Computed values

Crystal; Symmetry; System; observed; Functional; Remark; Result
LaNbO4 (lanthanum niobate); Cmmm, No. 65; -; LaNbO4 (C2/c): volume = 13.95 Å³/atom (diffraction); SCAN; -; atomic volume 14.7 Å3/atom
In3AsSb2; Imm2, No. 44; +2.25% (001) biaxial strain, out-of-plane dimension fixed; -; PBEsol; -; lowest zone-centre optic mode frequency (negative when imaginary) 42.64 1/cm
Zr12MnCoTe4; P-62m; -; -; LDA; -; "lattice parameter a 7.680 Å; lattice constant c 7.072 Å; volumetric mass density 7.901 g/cm3; mean NN distance 2.760 Å; minimum first-shell distance around Mn 2.549 Å; longest Mn–neighbour distance in the first coordination sphere 2.549 Å"
CdZn2O3; P3m1; +1% biaxial strain in the (0001) plane; -; PBE; doubtful: the gap is so narrow that the bands may be crossed or inverted; theoretical minimum direct energy gap 0.062 eV
SbGa2AlN4; Pm, No. 6; -; -; PBEsol; -; "volumetric mass density 5.751 g/cm3; mean NN distance 1.945 Å; lattice parameter a 5.485 Å; length of lattice vector b 3.177 Å; lattice constant c 5.721 Å; angle between the a and c axes of the conventional cell 94.43 °"
In4SbAs3; P3m1, No. 156; +1.6% (0001) biaxial strain, out-of-plane dimension fixed; -; PBEsol0; -; theoretical band gap 0.67 eV
InB2N3; -; sheet, +0.75% uniaxial strain in its plane, at right angles to a shortest lattice vector; -; HSE06; -; theoretical band gap 4.37 eV
Ge2BiSbTe5; P1; P1 order with 67% unlike pairs; -; PBEsol; -; formation energy per atom -0.09 eV per atom
La2WO6; Ccce, No. 68; -; -; PET-OMAD-S (machine-learned potential); -; lowest zone-centre optic mode frequency (negative when imaginary) 33.67 1/cm
Cr2OSe; P-4m2, No. 115; FM; -; LDA+U; -; magnetic moment per atom 1.96 μB per atom
CsFeMo2O8; P-3m1, No. 164; -; -; PET-OMat-S (machine-learned potential); -; atomic volume 19.3 Å3/atom
Al4As3Sb; R3m, No. 160; P = 2 GPa; -; r2SCAN; -; me* 0.32 mₑ
beta-tin; I4_1/amd, No. 141; -; -; GFN1-xTB (tight binding); -; lowest zone-centre optic mode frequency (negative when imaginary) -53.05 1/cm
FeCo2Te4; C2/m; at 5 GPa; -; PBE; -; magnetic moment per atom 0.14 μB per atom
ScB5N6; P-6m2, No. 187; -; -; PBE+D3(BJ); -; density of states N(E) averaged over approximately EF ± 0.4 eV 0.123 states/eV per atom
In2AlAs3; P3m1, No. 156; in the In2GaAs3 lattice; -; PBE; -; "Hill shear modulus 28.52 GPa; Young's modulus (Voigt–Reuss–Hill average) 72.21 GPa; C11 94.02 GPa; C12 32.94 GPa; C13 26.45 GPa; C33 103.0 GPa"